Simulation summary

Formula	Space group	Case	measured	Theory	Remark	Volume per atom [Å³/atom]
CsRb2SbF6	R3	-	-	r2SCAN	-	21.6
Ca2ScAgO4	P4/mmm	-	-	r2SCAN	-	16.2
CaTlSbBr2Cl4	C2	-1.5% [001] uniaxial strain	-	MACE-MPA-0 (machine-learned potential)	-	36.3
NiAgGaAl	F-43m	-	-	SevenNet-l3i5 (machine-learned potential)	-	14.3
ordered W0.5Mo0.5Pt	P4/mmm	-	-	SOGGA	-	14.9
Zr3SiSe	Cmcm	+0.8% equibiaxial strain in (001)	-	r2SCAN	-	21.0
Rh3ZnGa2	P4/mmm	-	-	PET-OMat-S (machine-learned potential)	-	13.9
Sb2As2TeSe5	Cm	-	-	r2SCAN+D3(BJ)	-	27.0
Pb3SnSe4	R-3m	-	-	GFN1-xTB (tight binding)	-	25.0
Sr2Ru4Ge2AsP	Amm2	-	-	MACE-MPA-0 (machine-learned potential)	-	19.5
K2SnNbO6	Fm-3m	-	-	PBEsol	-	13.2
HfZrCoNi	Amm2	+2% equibiaxial strain in (001)	-	PET-OMat-S (machine-learned potential)	-	16.4
Ta10CoIr	C2/m	-	-	HSE06	-	17.1
BaSiSe3	C2/m	-	-	HISS	-	28.9
iodine(III) fluoride (IF3)	Cmc2_1	-	-	rVV10	doubtful: the cell's symmetry or starting geometry may have kept it from a lower structure	17.3
LaP2O4I	P4/mmm	-	-	r2SCAN+D3(BJ)-ATM	-	15.5
GaAlB2N4	Pm	-3% equibiaxial strain in (010)	-	r2SCAN	-	7.9
CdInPSe	R3m	-	-	LDA	-	26.2
InMnGaF6	P312	+1.5% equibiaxial strain in (0001)	-	HSE06	-	17.3
CaNb2Pt2	I4/mmm	-	-	r2SCAN	-	20.7
FeB-type titanium monosilicide	-	-	-	PBEsol	-	14.5
fcc iridium	-	-1.5% [111] uniaxial strain	unstrained Ir (Fm-3m): volume = 14.15 Å³/atom (diffraction)	r2SCAN	-	14.1
AlGaTe5	I-4	-	-	MACE-MPA-0 (machine-learned potential)	-	32.9
Sc3GaO	Pm-3m	-	-	PBEsol	-	15.9